DFT results

[PBE] quartz (silicon(IV) oxide) [P3221, No. 154], +1.2% biaxial strain parallel to (10-10): computed Eg^dir = 5.837 eV [measured: unstrained SiO2 (P42/mnm): optical gap = 8.75 eV (single crystal, 290 K, optical absorption threshold)]
[LDA] hydrogen [Cmmm, No. 65]: computed Eg^dir = 8.249 eV [measured: H2 (solid, P63/mmc): band gap = 15.0 eV (solid molecular hydrogen)]
[PBE0] rock-salt NaCl: computed Eg^dir = 7.213 eV [measured: band gap = 8.75 eV (rock salt, mostly low-temperature values)]
[optB88-vdW] LuAgF4 [R-3m]: computed Eg^dir = 2.245 eV
[PBE] tin(II) sulfate [Pnma, No. 62], under 3 GPa: computed Eg^dir = 3.917 eV
[PBEsol] Ge2SiN4 [Cc, No. 9], -2.4% biaxial strain parallel to (001): computed Eg^dir = 2.941 eV
[PBE] clinoenstatite-type magnesium metagermanate: computed Eg^dir = 2.792 eV [measured: MgGeO3 (Pbca): optical gap = 5.68 eV (polycrystal, 295 K, diffuse reflectance)]
[HSE06@PBE] ordered Sn0.0625Ge0.0625Si0.875 [P-42m, No. 111]: computed Eg^dir = 0.866 eV
[optB86b-vdW] Cd2ZnTe3 [Imm2, No. 44], ε_[001] = +1.5%, uniaxial: computed Eg^dir = 0.635 eV
[HSE06@PBE] Cd2SeSO8 [Pm, No. 6], +2% biaxial strain parallel to (001): computed Eg^dir = 4.160 eV
[rev-vdW-DF2] 1T-platinum disulphide, at the lattice parameters of PtSe2: computed Eg^dir = 0.610 eV
[r2SCAN] K2AgF3 [P-3m1, No. 164]: computed Eg^dir = 2.557 eV